First-principles data

| Compound | Space group | System | Functional | Result | observed |
|---|---|---|---|---|---|
| hexagonal GeO2 | - | (11-20) in-plane biaxial strain of +0.75% | CHGNet 0.3.0 (machine-learned potential) | volume 14.5 Å³ per atom | unstrained GeO2 (P3221): volume = 13.53 Å³/atom (diffraction) |
| willemite-II N4Si3 | I-43d | - | PET-MAD-S 1.6 (machine-learned potential) | volume 9.6 Å³ per atom | N4Si3 (P63/m): volume = 10.40 Å³/atom (295 K, diffraction) |
| 3C-SiC | F-43m | +1.2% uniaxial strain along [110] | Tersoff (force field) | volume 10.2 Å³ per atom | unstrained SiC (F-43m): volume = 10.35 Å³/atom (diffraction) |
| Ba3HfO9Sn2 | P4/mmm | - | rSCAN | hole mass (harmonic mean over directions) 1.805 m_e | - |